Calculated properties

Formula	Space group	Case	observed	Theory	Remark	Highest-frequency Γ mode without LO–TO splitting [cm⁻¹]
MgC2	P42/mnm	+1% biaxial (001) strain at constant perpendicular cell length	-	DFT-LDA	without LO-TO splitting	1962
CoPt2Sn	P4/mmm	-	-	r²SCAN	not the ground state; without LO-TO splitting	194
Mg4SeTe3	I-42m	(001)-plane biaxial strain: -1.6%	-	r²SCAN	without LO-TO splitting	303
SrN3Br	P21/m	in the SrN3Cl lattice	-	r2SCAN+D3(BJ)	without LO-TO splitting	2182
La2YO3	P-3m1	+2.4% biaxial (0001) strain at constant perpendicular cell length	-	MACE-MPA-0 (machine-learned potential)	without LO-TO splitting	312
Nb5Ni	Cmmm	at 5 gigapascals	-	r²SCAN	without LO-TO splitting	260
InHgBi2As2	Pm	-	-	r²SCAN	without LO-TO splitting	151
BaSiF6	R-3m	+1% strain applied along the [0001] axis	-	HSE	without LO-TO splitting	718
Sr4CdCuP2As2	Pm	-	-	SevenNet-l3i5 (machine-learned potential)	without LO-TO splitting	342
TeSe3O	P1	+2% biaxial (010) strain at constant perpendicular cell length	-	HSE	without LO-TO splitting	763
YNiP2	I-4m2	-	-	optB88-vdW	without LO-TO splitting	373
BaBi2O6	P-31m	-	-	r²SCAN	without LO-TO splitting	572
Ga2Si2S3O3	P1	in the Al2Si2S3O3 lattice	-	r²SCAN	without LO-TO splitting	904
InGa4N5	I-4	-	-	PET-OMAD-S (machine-learned potential)	without LO-TO splitting	637
Ba2MgInZn2Ga4	C222	-0.5% biaxial strain in the (001) plane	-	GGA-PBEsol	without LO-TO splitting	245
GaAl3N3As	P3m1	-	-	HSE	without LO-TO splitting	735
Tl4As3Bi	P-43m	-	-	GGA-PBEsol	without LO-TO splitting	170
PbZn3Se3Te	R3m	-	-	PET-OMAD-S (machine-learned potential)	without LO-TO splitting	215
FeAl2Si	P63/mmc	-	-	r²SCAN	without LO-TO splitting	422
LiK3S2	P-4m2	-	-	MACE-MPA-0 (machine-learned potential)	without LO-TO splitting	222
TiNb2N	P4/nmm	on the lattice of HfNb2N	-	GGA-PBEsol	without LO-TO splitting	621
alpha-AgGaO2	-	-	highest zone-centre phonon = 674 cm⁻¹ (3-layer polytype, powder, Raman)	r²SCAN	without LO-TO splitting	670
HfSn2S5Se	Cm	-3% uniaxial strain along [001]	-	r2SCAN+D3(BJ)	without LO-TO splitting	334
Zr6GaSi	P-6m2	-	-	PET-OMat-S (machine-learned potential)	without LO-TO splitting	231